First-principles data

Calculations on antifluorite dirubidium sulfide with HSE06@PBE yield a calculated widest gap near the Fermi level of 2.873 eV and a calculated gap between filled and empty levels of 2.873 eV.
With GFN1-xTB (tight binding), we obtain for ordered InAs0.5P0.5 in Cm, #8 an energy of mixing from InP and InAs in the P63mc structure of -23.74 meV/atom.
With DFT-r2SCAN, we obtain for VHf2NbO8 in I-4 a largest spin moment on one atom of 1.496 μB.
With DFT-r2SCAN, we obtain for Sb substituting for S in CdBe3SSe3 in R3m (1 in 4) a largest spin moment on one atom of 0.253 μB.
Calculations on a neutral nitrogen vacancy defect (Vac_{N}) (site 2 of 2) in CN2Ta6 in P312, #149 (27 atoms/cell) with DFT-PBEsol yield a density of states within about 0.4 eV of the Fermi level of 0.383 states/eV per atom.
With DFT-PBEsol, we obtain for the (010) surface of ZrTiSi2 in Pmn21 (13.5 Å film) a density of states within about 0.2 eV of the Fermi level of 0.573 states/eV per atom.
Calculations on Li2N4NbTa(010) surface in C2/m, #12 (t_film = 4.6 Å) with WC (remark: doubtful: it includes the strain energy of another functional's geometry) yield a surface energy of 2.73 J/m2.
Calculations on FLi4N in I41/a, #88 with DFT-PBE yield an electron effective mass of 0.49 m_e.
With HSE06@PBE, we obtain for aragonite-type lead(II) carbonate(010) surface (t_film = 5.2 Å) a calculated smallest direct gap of 5.472 eV. In experiments on bulk PbCO3 (Pnma), the band gap is 4.4 eV.
With DFT-PBE, we obtain for AuK2ORb in P4/mmm, #123 a highest zone-centre vibration of the computed cell of 196.6 cm⁻¹.
Calculations on a neutral niobium vacancy defect (Vac_{Nb}) in NbS4W in P-6m2, #187 (24 atoms/cell) with DFT-PBE yield a density of states within about 0.4 eV of the Fermi level of 0.277 states/eV per atom.
Calculations on aluminium nitride(110) surface in Fm-3m, #225 (t_film = 8.6 Å) with PBE+D3(BJ) yield an electron affinity of 3.48 eV. Measurements on AlN (phase not stated) find an electron affinity of 1.9 eV (clean surface, approximate).
Calculations on fluorite-type platinum dialuminide in Fm-3m, #225 with DFT-r2SCAN yield a volume of 17.1 Å³/atom. Measurements on it find a volume of 17.20 Å³/atom (diffraction).
With DFT-PBEsol, we obtain for a (001) surface slab of magnesium monosulfide (around 10 Å in thickness) an ionization potential of 5.56 eV.
Calculations on Mn substituting for Ni in CoPdNi in P3m1 (25% Mn) with DFT-PBEsol yield a lattice constant a of 2.599 Å, a lattice constant c of 6.246 Å, a mean distance from the doped site to its 12 nearest neighbours of 2.580 Å and a change in volume per atom of 1.424 %.
With DFT-PBEsol, we obtain for a germanium atom occupying a gallium lattice site (Ge_{Ga}) (next to 1 P and 3 Sb) in ordered GaP0.5Sb0.5 in R3m, #160 (site fraction 1/16) a lattice constant a of 4.105 Å, a lattice constant c of 40.11 Å, a mean distance from the doped site to its 4 nearest neighbours of 2.558 Å and a change in volume per atom of 0.770 %.